Simulation summary

Pt4Sc4GdLaMg2 (space group C2/m, No. 12)
functional: HSE12s
calculated energy band gap: 0.00 eV

Sn2CaSrTe4 (space group P2/m, No. 10)
functional: vdW-DF2
calculated energy band gap: 1.14 eV

Zn2NaCsSb2 (space group P-3m1, No. 164)
functional: sX-LDA
calculated energy band gap: 0.92 eV

CdPtSn2O6 (space group Cmmm), +0.75% uniaxial strain along [001]
functional: hybrid DFT (HSE06)
remark: doubtful
calculated energy band gap: 0.26 eV

InGa3P2As2 (space group Amm2)
functional: sX-LDA
calculated energy band gap: 0.98 eV

InCuSSe (space group I2_12_12_1, No. 24)
functional: B3PW91
calculated energy band gap: 1.30 eV
expt.: InCuSSe (I-42d): band gap = 1.25 eV (powder, diffuse reflectance)

Zn4MgSSe4 (space group R3m, No. 160), 1.5 GPa
functional: DD-PBE0
calculated energy band gap: 2.77 eV

SnSi7 (space group Pmm2, No. 25), cell parameters taken from GeSi7
functional: hybrid DFT (HSE06)
calculated energy band gap: 0.72 eV